Calculated properties

At the r²SCAN level, HRa<sub>3</sub> in P6<sub>3</sub>22 shows a largest site-resolved magnetic moment of 0.05 Bohr magnetons, a μ<sub>0M</sub> of 0.05 T and an abs(P(E<sub>F</sub>)) of 0.00 %. According to r²SCAN, Bi<sub>2</sub>O<sub>12</sub>S<sub>3</sub> in C2/c has a bulk modulus of 40 GPa. According to r²SCAN, LuOF in P4/nmm has a mass per unit volume of 9.21 g/cc, a ΔE vs. competing phases of 38 meV/atom and a crystal binding energy relative to isolated atoms of 6.79 eV per atom. According to r²SCAN, ZnO in Immm has a mean atomic volume of 11 Å^3/atom. Experiment gives ZnO (P63mc) a volume of 11.90 Å³/atom (293 K, diffraction). At the r²SCAN level, the (001) Mg<sub>2</sub>N<sub>5</sub>Zr<sub>3</sub> surface in C2/m shows a surface energy σ of 1.6 J m-2. According to r²SCAN, Ca<sub>6</sub>OSn<sub>2</sub> in Fm-3m has a bulk modulus of 44 GPa. According to r²SCAN, the (110) FeMgRh<sub>2</sub> surface in Fm-3m has an electron work function of 4.4 eV. At the r²SCAN level, the (010) perovskite CaMnO<sub>3</sub> surface in Pnma (remark: may be polar) shows a surface energy σ of 1.4 J m-2. At the r²SCAN level, CaCu<sub>2</sub>O<sub>4</sub>Ti in P2/c shows a formation enthalpy of -2.3 eV per atom. According to the study of a defect (r²SCAN+rVV10, against HSE06's band edges, with one trapped carrier's self-interaction removed), Al on Sn's site in MgZn2SnPN5 in P21 has a ΔH<sub>f</sub> of the defect at E<sub>F</sub> = E<sub>VBM</sub> + E<sub>g</sub>/2 in its most favorable growth limit of 0.48 eV. At the r²SCAN+rVV10 level, Cd<sub>7</sub>Zn<sub>2</sub>(OH)Se<sub>2</sub>S<sub>6</sub>Cl(001) surface in No. 11 shows an electron affinity E<sub>ea</sub> calculated with a semilocal XC functional of 5.38 eV and an ionisation potential from a semi-local functional of 7.00 eV. According to r²SCAN+rVV10, GeAs4Te7 in P-3m1 has a mass per unit volume of 6.28 g/cc, a ΔE vs. competing phases of 19 meV/atom and a crystal binding energy relative to isolated atoms of 2.80 eV per atom. At the r²SCAN level, LiC5 in Cmmm shows a formation enthalpy of 0.0 eV per atom. According to r²SCAN, the (110) surface of Ag3SnGe4P6 in I-42m (remark: perhaps lowered by a distortion) has a surface energy σ of 0.9 J m-2. According to r²SCAN, the (130) AcLu<sub>2</sub>S<sub>4</sub> surface in Cmcm has a surface energy σ of 0.7 J m-2. At the r²SCAN level, Cu<sub>2</sub>InO<sub>4</sub>Y in P-3m1 shows a formation enthalpy of -1.9 eV per atom. According to r²SCAN, FeGa<sub>3</sub>N<sub>3</sub>O<sub>9</sub>Zn<sub>8</sub> in P1 has a mass per unit volume of 5.72 g/cc, a ΔE vs. competing phases of 50 meV/atom, a crystal binding energy relative to isolated atoms of 4.03 eV per atom and a D(E<sub>F</sub>) of 0.18 per eV per atom. According to r²SCAN+rVV10, the (110) Al<sub>2</sub>GaV surface in I-4m2 has a surface energy σ of 2.0 J m-2. At the r²SCAN+rVV10 level, ZnGeP2 in R3m shows a magnetization M of 0.0 μ_B/atom. At the r²SCANh level, Ir<sub>15</sub>La<sub>16</sub>O<sub>48</sub>Sb in P-1 shows a mass per unit volume of 9.73 g/cc and a ΔE vs. competing phases of 78 meV/atom. According to r²SCAN, B<sub>3</sub>Ge<sub>2</sub>Mn<sub>8</sub> in Pmmn has a modulus of rigidity of 100 GPa and a modulus of elasticity in tension of 236 GPa. According to HSE, Gd<sub>4</sub>O<sub>4</sub>Se<sub>4</sub>V in C2/m has a calculated minimum direct band gap of 1.88 eV and a calculated fundamental gap including spin–orbit effects of 1.79 eV. At the OFR2 level, CuAu-type NiPt shows a mass per unit volume of 16.32 g/cc and a D(E<sub>F</sub>) of 1.17 per eV per atom. At the r²SCAN level, the (001) GaGe<sub>2</sub>Lu<sub>3</sub>Mg<sub>2</sub>O<sub>12</sub> surface in I4<sub>1</sub>/a (remark: may be polar) shows a surface energy σ of 2.0 J m-2. According to r²SCAN+D4, Li<sub>3</sub>SbTe<sub>3</sub> in Pna2<sub>1</sub> has a magnetization M of 0.0 μ_B/atom. At the r²SCAN+U level, BaO<sub>6</sub>Ti<sub>4</sub> in P4/mmm shows a magnetization M of 0.0 μ_B/atom. At the r²SCAN, against HSE06's band edges level, a Li<sub>i</sub> center in stishovite (O<sub>2</sub>Si) in P4<sub>2</sub>/mnm shows a donor energy level below the bottom of the conduction band of 1.40 eV and an energy separation between the deepest defect level and the nearest band edge of 1.40 eV. According to r²SCAN, O<sub>15</sub>Sn<sub>3</sub>Ta<sub>5</sub> in P4bm has a magnetization M of 0.0 μ_B/atom. At the HSE level, BaSrAl2Si2N6 in Pmc21 shows a calculated minimum direct band gap of 3.82 eV, a calculated fundamental gap including spin–orbit effects of 3.78 eV, a mass per unit volume of 4.67 g/cc and a ΔE vs. competing phases of 55 meV/atom. At the r²SCAN level, Ce<sub>4</sub>Ge<sub>6</sub>Tc<sub>7</sub> in Im-3m shows a formation enthalpy of -0.5 eV per atom. At the r²SCAN level, Ga<sub>6</sub>HfMo in Cmmm shows a formation enthalpy of -0.2 eV per atom. According to r²SCAN, Ag<sub>4</sub>Al<sub>3</sub>Cd<sub>2</sub> in Amm2 has a modulus of rigidity of 26 GPa and a modulus of elasticity in tension of 72 GPa.